Calculated properties

Crystal & Symmetry & System & Theory & Theoretical minimum direct energy gap [eV] & expt. \\
\hline
MgZnO2 & P3m1 & - & HSE06@PBE & 3.306 & MgZnO2 (alloy, P63mc): band gap = 4.5 eV (film) \\
InAl$_{3}$P$_{2}$As$_{2}$ & Pm, monoclinic & (001) in-plane biaxial strain of +1.6% & HSE & 1.859 & - \\
ZrGeO$_{4}$ & I4$_{1}$/a, tetragonal & - & PW91 & 4.087 & - \\
In$_{2}$S$_{3}$ & - & sheet, same cell size and shape as Sb$_{2}$S$_{3}$ & PBE+D4 & 1.671 & - \\
stishovite (SiO2) & P42/mnm & -3.6% uniaxial strain along [110], other dimensions held & rSCAN & 6.510 & unstrained SiO2 (P42/mnm): optical gap = 8.75 eV (single crystal, 290 K, optical absorption threshold) \\
ScNbO$_{4}$ & P-4m2, tetragonal & under 10 GPa pressure & GW (G0W0 from PBE) & 3.348 & ScNbO4 (monoclinic wolframite-type, P2/c) at ambient pressure: band gap = 4.8 eV (powder, UV-vis diffuse reflectance) \\
In5GaP6 & Pm & -1.5% uniaxial strain along [010] & GGA-PBE & 0.770 & - \\
NaCl-type RbI & - & under 1 GPa pressure & GGA-PBE & 3.789 & RbI (rocksalt, Fm-3m) at ambient pressure: band gap = 6.1 eV \\
LuAlO3 & R3c & +0.8% biaxial strain in the (0001) plane & rSCAN & 5.860 & - \\
6H-SiC & - & relaxed from P63mc & HSE & 4.168 & SiC (3C, F-43m): smallest direct gap = 5.8 eV (X5v-X1c critical point transition, assigned with band calculation, reflectivity) \\
HfSnO$_{4}$ & I4$_{1}$/a, tetragonal & under 4 GPa pressure & HSE06@PBE & 5.003 & - \\
Al3P2As & P3m1 & +0.75% biaxial strain in the (10-10) plane & GW (G0W0 from LDA) & 2.817 & - \\
In$_{2}$SeS & R3m, rhombohedral & +1.5% biaxial strain parallel to (0001), zero out-of-plane strain & PBEsol+D3(BJ) & 0.209 & - \\
KInP$_{2}$S$_{7}$ & C2, monoclinic & (010) in-plane biaxial strain of +3% & HSE06@PBE & 3.050 & - \\
SnGeO$_{4}$ & P2$_{1}$/c, monoclinic & - & revPBE & 0.795 & - \\
MgCdSn$_{2}$O$_{6}$ & R3, rhombohedral & (0001) in-plane biaxial strain of +2% & HSE06@PBE & 3.212 & - \\